LaMg3 [#225] by PET-OMAD-S (machine-learned potential) -> G_VRH 17.32 GPa, modulus of elasticity (Hill average) 44.51 GPa, elastic stiffness constant C11 45.56 GPa, elastic stiffness constant C12 29.05 GPa, elastic stiffness constant C44 28.30 GPa, Poisson's ratio (Hill) 0.285
Zr2HfS2Se4 [P3m1] by rVV10 -> frequency of the lowest Γ-point optical mode (negative values denote imaginary frequencies) 19.61 cm-1
ZnNaAsO4 [#82], uniaxial strain ε = +1% along [100] by r2SCAN meta-GGA -> computed minimum direct energy gap 3.901 eV
ZrNiF6 [#225], (001) in-plane biaxial strain of -0.75% by DFT (PBEsol) -> magnetization M 0.25 μ_B/atom
InAl2P2Sb [Cm] by r2SCAN meta-GGA -> G_VRH 39.08 GPa, modulus of elasticity (Hill average) 98.90 GPa, Poisson's ratio (Hill) 0.265, Vickers hardness HV from an empirical formula 5.901 GPa, longitudinal acoustic velocity (polycrystalline average) 5.579 km/s
MoTaCN [#31] by MACE-MPA-0 (machine-learned potential) -> formation enthalpy -0.51 eV/atom
RhNiMo2 [#65] by DFT (PBEsol) (remark: without LO-TO splitting) -> ω_max(Γ) 243 cm-1
tetragonal TiPbO3 [#99], (100) in-plane biaxial strain of +1% by HSE06 hybrid DFT -> computed energy band gap 3.09 eV
alpha-quartz SiO2 [P3221], +1% uniaxial strain along [0001] by PET-OMat-S+D3(BJ) (machine-learned potential) -> mean atomic volume 12.7 Å³ per atom; vs experiment: unstrained SiO2 (P3221): volume 12.56 Å³/atom (diffraction)
Sb2Te3 [C2/m] by DFT-LDA -> mean atomic volume 32.1 Å³ per atom; vs experiment: Sb2Te3 (R-3m): volume 31.24 Å³/atom (diffraction)
Sn2Ir3CoSc6 [#107] by PBEsol+DMFT -> long-time d-shell moment in the paramagnet (maximum over sites) 0.384 μ_B, max. instantaneous d moment 1.472 μ_B, quasiparticle mass renormalization 1.215
CdO [#223] by DFT-LDA -> B0 94 GPa; vs experiment: CdO (Fm-3m): bulk modulus 140 GPa
Y3As2Se [#12] by DFT-LDA -> electronic density of states near the Fermi level (within about 0.4 eV) 0.277 states/eV per atom
VW3 [#63] by HSE06 hybrid DFT -> computed energy band gap 0.00 eV
AlCu5Ag2 [#139] by MACE-MPA-0 (machine-learned potential) -> B0 118 GPa
cubic BAs [#216] by r²SCAN0 -> computed energy band gap 2.62 eV; vs experiment: band gap 1.82 eV (zincblende)